Formula  Symmetry  Case  Functional  Remark  Result  experiment
ScAgCuSi  F-43m, #216  -  PET-MAD-S 1.6 (machine-learned potential)  without LO-TO splitting  highest optical phonon frequency at Γ 243 cm^-1  -
GaSF  R3m, #160  -  CHGNet 0.3.0+D3(BJ) (machine-learned potential)  -  softest optical mode frequency at q = 0 (negative if unstable) 107.2 cm^-1  -
Na2Sb2STe2Se  P1  -  AM05  -  hole conductivity effective mass (directional harmonic mean) 0.170 m_e  -
MgNa2SnSSe3  Cm, #8  -  PBEsol  -  calculated minimum direct band gap 1.135 eV  -
Cd2SnSiAs4  I-42m, #121  uniaxially strained by +3.6% along [100]  PBEsol  -  volume 26.0 Å3/atom  -
V6RhGa  Pm-3, #200  -  r2SCAN  -  volume 13.4 Å3/atom  -
α-Ti  P6_3/mmc, #194  -  optB86b-vdW  -  volume 16.9 Å3/atom  volume = 17.66 Å³/atom (diffraction)
alpha-SnS  Pnma  -2% uniaxial strain along [001]  r2SCAN  -  E_strained − E_unstrained 0.503 meV atom⁻¹; uniaxial stress (tension positive) -0.327 GPa  -
ε-Bi2O3  -  (100) biaxial strain, ε = +1.5%  PBEsol  -  softest optical mode frequency at q = 0 (negative if unstable) 30.90 cm^-1; orientationally averaged electronic relative permittivity ε_r,∞ 5.842; directionally averaged long-wavelength refractive index 2.417  unstrained Bi2O3 (α (bismite), P21/c): refractive index = 2.42 (at 589 nm)
inverse spinel Fe3O4  -  uniaxially strained by -1.5% along [001]  r2SCAN  -  theoretical density 5.114 g cm⁻³; average nearest-neighbour interatomic distance 1.957 angstrom; shortest bond length from Fe to its first coordination sphere 1.920 angstrom; maximum distance from Fe to its first-shell neighbors 2.064 angstrom; average lateral strain 0.596 %  unstrained Fe3O4 (spinel, Fd-3m): density = 5.24 g/cm³ (293 K)
Sc6Ni2PdZn3  Cmmm  -  SOGGA11  -  formation enthalpy -0.52 eV/atom  -
Na2HOCl  P2_1/m, #11  -  r2SCAN+D3(BJ)-ATM  without LO-TO splitting  highest optical phonon frequency at Γ 3787 cm^-1  -
Cu2ZnGeSe4  I-4, #82  -  PBEsol  -  arithmetic mean of the Voigt and Reuss shear moduli 29.49 GPa; polycrystalline Young's modulus (Hill) 77.54 GPa; elastic stiffness coefficient c11 94.47 GPa; elastic stiffness coefficient c12 57.54 GPa; elastic stiffness coefficient c13 57.56 GPa; elastic stiffness coefficient c33 93.67 GPa  -
LaInTe2  R3m, #160  -  r2SCAN  -  softest optical mode frequency at q = 0 (negative if unstable) 41.88 cm^-1; orientationally averaged electronic relative permittivity ε_r,∞ 9.484; directionally averaged long-wavelength refractive index 3.080  -
CaYCo2Ge2  C2/m, #12  -  HSE06  -  volume 18.6 Å3/atom  -
ordered Ba0.5Sr0.5I2  R-3m, #166  -  HSE06  -  formation enthalpy -2.02 eV/atom  -
Cd2Zn2SeTe3  P-4m2, #115  -  LDA  -  elastic stiffness coefficient c13 45.13 GPa; elastic stiffness coefficient c33 70.09 GPa; elastic stiffness coefficient c44 25.85 GPa; Poisson's ratio (Voigt–Reuss–Hill average) 0.336; v_L (polycrystal) 3.642 km s⁻¹; transverse sound velocity v_t of the polycrystalline aggregate 1.811 km s⁻¹  -
Li12Sb3As  Pm-3m  -  r2SCAN  -  formation enthalpy -0.76 eV/atom  -
TaNb2Au6Ga3  Cmmm, #65  -  LDA  -  density of states N(E) averaged over approximately E_F ± 0.4 eV 0.527 states/eV per atom  -
BaSr3Mg2As4  Cm, #8  -  r2SCAN  doubtful  m_e* 0.20 m_e  -
Ga2S2Te  Cc, #9  -  r2SCAN+D3(BJ)  -  orientationally averaged electronic relative permittivity ε_r,∞ 6.466; directionally averaged long-wavelength refractive index 2.543  -
PtPbBiO6  P312, #149  under biaxial strain of +2.4% in the (0001) plane, other dimensions fixed  PBEsol  -  softest optical mode frequency at q = 0 (negative if unstable) 67.36 cm^-1  -
TaAs  P-62m  -  HSEsol  -  softest optical mode frequency at q = 0 (negative if unstable) 25.74 cm^-1  -
TaRuIrCo  Pmmm, #47  -  SevenNet-l3i5 (machine-learned potential)  without LO-TO splitting  highest optical phonon frequency at Γ 205 cm^-1  -
Sc2GaP  Cmcm  +0.5% biaxial strain in the (001) plane  r2SCAN  without LO-TO splitting  highest optical phonon frequency at Γ 361 cm^-1  -
Ta5Cu  Cmmm, #65  -  EAM (force field)  -  arithmetic mean of the Voigt and Reuss shear moduli 54.83 GPa; polycrystalline Young's modulus (Hill) 147.4 GPa; Poisson's ratio (Voigt–Reuss–Hill average) 0.344; v_L (polycrystal) 3.833 km s⁻¹; transverse sound velocity v_t of the polycrystalline aggregate 1.868 km s⁻¹; Debye temperature derived from elastic moduli 242.7 K  -
BaBeSbH  P3m1, #156  using the SrBeSbH cell parameters  PBEsol  without LO-TO splitting  highest optical phonon frequency at Γ 1514 cm^-1  -
CaGa2SiP3N  Cm, #8  -  r2SCAN  doubtful  orientationally averaged electronic relative permittivity ε_r,∞ 9.527; directionally averaged long-wavelength refractive index 3.087  -
BaHN  I4mm, #107  -  PBEsol  -  unit cell dimension a 4.016 angstrom; length of lattice vector c 6.309 angstrom; theoretical density 4.973 g cm⁻³; average nearest-neighbour interatomic distance 1.544 angstrom  -
SrAlGaPo4  I222, #23  -  PET-MAD-S 1.6 (machine-learned potential)  -  transverse sound velocity v_t of the polycrystalline aggregate 1.418 km s⁻¹; Debye temperature derived from elastic moduli 142.4 K  -
NbSi4C5  I-4m2, #119  -  PBEsol  without LO-TO splitting  highest optical phonon frequency at Γ 851 cm^-1  -
Li2CuSb  F-43m, #216  using the Li2PtSb cell parameters  LDA  -  calculated E_gap 0.51 eV  -